First-principles data

1. Co2B (I4/mcm): GGA-PBEsol bulk modulus 286 GPa
2. orthorhombic ordered Al<sub>0.625</sub>Ga<sub>0.375</sub>N (No. 21), +1.5% uniaxial strain along [100]: HSE calculated smallest direct gap 3.825 eV, hole mass (harmonic mean over directions) 0.733 m_e, energy relative to the unstrained cell 2.803 meV/atom, uniaxial stress, positive in tension 7.121 GPa
3. TmAl2 (Fd-3m): MACE-MPA-0 (machine-learned potential) volume 19.8 Å³/atom
4. spinel magnesium orthogermanate, at 5 GPa: MACE-MPA-0+D3(BJ) (machine-learned potential) volume 10.0 Å³/atom; vs observed: Mg2GeO4 (Fd-3m) at ambient pressure: volume 10.01 Å³/atom (diffraction)